First-principles data

With revPBE+D3, we obtain for B1 Br3 O7 Pb7 (C2/c, monoclinic) a lattice constant a of 16.210 Å, a lattice constant b of 9.011 Å, a lattice constant c of 21.346 Å and a cell angle β of 96.80 degrees. With DFT (r2SCAN), we obtain for tetragonal ADA (NH₆AsO₄) (r2SCAN-D4 optimized structure) an electronic permittivity of 2.49. With DFT (r2SCAN), we obtain for calcite-type MgCO₃ a cohesive energy of 5.76 eV per atom. Measurements on it find a cohesive energy of 2707.7 kJ/mol, or 5.6127 eV per atom (enthalpy of atomisation at 298 K). Calculations on CdCl2-type FeCl₂ with revTPSS (remark: it relaxed far from the starting structure; in its own antiferromagnetic order) yield a net moment of 0.0 μB/atom. In the lab, it shows a saturation moment per atom of 1.467 μB (single crystal, in a saturating field, 4.2 K, saturation magnetisation above the metamagnetic transition). With CAM-B3LYP, we obtain for NaCl-type BaSe (cell and ions relaxed in r2SCAN+rVV10) a theoretical band gap of 5.6 eV. Measurements on it find a band gap of 3.6 eV. With r2SCANh, we obtain for KBO2 (R-3c) a theoretical band gap of 5.7 eV. With r2SCAN+rVV10, we obtain for Bi4 Ce3 Pd3 (I-43d, cubic) a lattice constant a of 10.039 Å. As measured, Bi4 Ce3 Pd3 (I-43d) has a = 10.052 Å (X-ray diffraction). Calculations on Ba2 Bi1 In1 Se5 (Cmc2₁, orthorhombic) (cell and ions relaxed in r2SCAN+rVV10) with r2SCAN0 yield a theoretical band gap of 2.6 eV. In experiments on Ba2 Bi1 In1 Se5 (Cmc21), the optical gap is 1.4 eV (powder, 298 K, diffuse reflectance). With vdW-DF2, we obtain for Sr(OH)2 (Pnma) a lattice constant a of 10.138 Å, a lattice constant b of 3.999 Å and a lattice constant c of 6.220 Å. With r2SCAN0, we obtain for Na2 O2 (P-62m, hexagonal) a theoretical least direct gap of 5.67 eV. With optB88-vdW, we obtain for delta-AuSn (P6₃/mmc, hexagonal) a lattice constant a of 4.401 Å and a lattice constant c of 5.704 Å. As measured, it has a = 4.35, c = 5.55 Å (NiAs type (B8)). With r2SCANh, we obtain for haydeeite (Cu₃Mg(OH)₆Cl₂) a net moment of 0.2 μB/atom.